First-principles data

With r²SCAN, we obtain for Na5AgTe3 [P-62m] a cell length a of 8.665 Å, a cell length c of 4.561 Å, a density of 3.391 g/cc and a nearest-neighbor distance averaged over all atoms of 2.938 Å.

Calculations on Sr2TiBiO6 [Fm-3m] with GGA-PBEsol yield a volume of 13.9 Å^3/atom.

With HSEsol, we obtain for As3In4Sb [No. 215] (ε_biax = +2% in the (001) plane) (remark: doubtful: the step to a band edge, which was taken from another method's bands, may not hold here) a calculated electronic band gap of 0.00 eV.

Calculations on S4SnZr [No. 65] with revTPSS yield an electronic density of states near the Fermi level (within about 0.2 eV) of 0.065 states/eV per atom.

With GGA-PBE, we obtain for O5SbTa [No. 107] (at 10 GPa) a CBM effective mass of 1.25 m_e.

With HSE06@PBE, we obtain for Al2AsP [No. 156] (ε_biax = -3% in the (11-20) plane) a calculated electronic band gap of 1.68 eV.

With GGA-PBE, we obtain for galena (lead(II) sulfide) [No. 225] (remark: without LO-TO splitting) a top zone-centre optical mode of 44 1/cm. When it is measured, the highest zone-centre phonon is 65.04 cm⁻¹ (300 K, zone-centre TO phonon).

With HSE, we obtain for α-titanium nitride bromide (-4.5% [001] uniaxial strain) a calculated electronic band gap of 1.55 eV.

Calculations on FeNiB2 [Amm2] (+0.75% shear strain between [001] and [010]) with WC yield a calculated electronic band gap of 0.00 eV.

With PBE+D3(BJ), we obtain for Janus SSeSn [No. 156] (at 1 GPa) a frequency of the lowest Γ-point optical mode (negative values denote imaginary frequencies) of 147.2 1/cm.

With r²SCAN, we obtain for SrCaNCl [R3m] (+3.6% biaxial strain in the (0001) plane, other dimensions held) an average high-frequency dielectric constant of 4.232.

With GFN1-xTB (tight binding), we obtain for 4H-SiC [P63mc] (-2.4% uniaxial strain along [0001], other dimensions held) a ΔE vs. the undeformed cell of 9.570 meV atom⁻¹ and a uniaxial stress (tension positive) of -11.50 GPa.

With LDA, we obtain for CRh3Y [No. 221] (+3% [111] uniaxial strain) (remark: without LO-TO splitting) a top zone-centre optical mode of 419 1/cm.

With r2SCAN+rVV10, we obtain for Co2InSb [No. 4] (at 4 GPa) (remark: doubtful) an electronic density of states near the Fermi level (within about 0.2 eV) of 0.435 states/eV per atom.

Calculations on a 2D sheet of HfMoS4 with GGA-PBEsol yield a nearest-neighbor distance averaged over all atoms of 2.437 Å, a geometric thickness (center to center of the outermost atoms) of 3.163 Å, a cell length a of 3.287 Å, a unit cell dimension b of 5.814 Å and a mean Hf-site bond distance (CN = 6) of 2.522 Å.

Calculations on a 2D sheet of platinum(IV) sulfide (PtS2) (at the lattice parameters of PtSe2) with GGA-PBEsol yield a calculated Eg (direct) of 1.479 eV.

Calculations on AuMn [No. 221] (+0.5% [001] uniaxial strain) with LDA yield a magnetic moment per atom of 0.00 Bohr magnetons per atom.

Calculations on CdSiH3F3 [Pmmm] with GGA-PBEsol yield a volume of 13.8 Å^3/atom.

Calculations on CuNiZr [No. 189] with r²SCAN yield an electronic density of states near the Fermi level (within about 0.2 eV) of 0.701 states/eV per atom.

With GGA-PBEsol, we obtain for TiSi3O8 [P3] (at 1.5 GPa) (remark: doubtful) a CBM effective mass of 3.49 m_e.

Calculations on titanium(IV) sulfide (TiS2) [No. 164] (+3% biaxial strain parallel to (0001), zero out-of-plane strain) with PBE+D3(BJ) (remark: without LO-TO splitting) yield a top zone-centre optical mode of 353 1/cm.

Calculations on MoSe4W [No. 187] with rev-vdW-DF2 yield an incompressibility of 50 GPa.

Calculations on a 2D sheet of MoReS2Se2 with LDA yield an E_vac − EF of 4.77 eV.

Calculations on zinc-blende beryllium sulphide with GGA-PBEsol (remark: without LO-TO splitting) yield a top zone-centre optical mode of 578 1/cm.

With GGA-PBE, we obtain for wurtzite cadmium telluride [No. 186] an incompressibility of 39 GPa. In experiments on CdTe (zincblende, F-43m), the bulk modulus is 42 GPa (powder, high-pressure XRD).

With AM05, we obtain for strontium plumbate (SrPbO3) [No. 221] (remark: without LO-TO splitting) a top zone-centre optical mode of 640 1/cm.

Calculations on bcc Fe [Im-3m] (+2% biaxial strain in the (001) plane) with GGA-PBE yield a magnetic moment per atom of 2.23 Bohr magnetons per atom. In the lab, unstrained Fe (bcc, Im-3m) shows a saturation moment per atom of 2.2 μB.

Calculations on BrNV [No. 164] (at the lattice parameters of TaNBr) with PBE+D3(BJ) yield a nearest-neighbor distance averaged over all atoms of 2.248 Å and a first-shell ⟨d⟩ at the V site of 2.177 Å.

With GGA-PBE, we obtain for Ag6MoO8Si [No. 146] (ε_biax = +2.25% in the (10-10) plane) (remark: doubtful) a mh* (harmonic average over directions) of 8.001 m_e.

With GGA-PBEsol, we obtain for NiAs-type aluminium phosphide (ε_biax = +1% in the (0001) plane) a volume of 16.1 Å^3/atom.

With rSCAN, we obtain for Mo2SSe2Te [No. 156] (ε_biax = -0.75% in the (0001) plane) a CBM effective mass of 0.54 m_e.

Calculations on BN [P63/mmc] (-1% biaxial strain in the (0001) plane) with r2SCAN+rVV10 yield a volume of 8.7 Å^3/atom. Experimentally, unstrained BN (P63/mmc) has a volume of 9.04 Å³/atom (diffraction).